Calculated properties

- KMo3S3 (#176): a Pourbaix diagram (r²SCAN, with tabulated energies of ions and oxides) fraction of non-O, non-H atoms dissolved or released as gas at pH 0 and 0 V 36 %, V(O-containing solid products)/V(parent) at pH 0, E = 0 V 0.0, Pourbaix decomposition energy at pH 0 and 0 V 0.49 eV/atom
- K2MgTe2 (#72): PBE magnetic moment 0.0 μ_B/atom
- AgGdSe2 (#109): r2SCAN density ρ 6.97 g/cm³, E_coh per atom 4.36 eV/atom; vs experimental value: AgGdSe2 (tetragonal, AgYbS2 type, I41md): density = 7.03 g/cm³ (X-ray)
- thortveitite-type manganese pyroarsenate: a test of r²SCAN+U's magnetic order (no splitting calculated) average altermagnetic spin splitting (HSE06) 0.000 eV